According to BEEF-vdW, Br₄Cs₂I₂Sn in I4/mmm has a calculated E_g of 0.85 eV. As measured, Br4Cs2I2Sn (alloy, Fm-3m) has an optical gap of 1.63 eV (film, UV-vis-NIR absorption edge).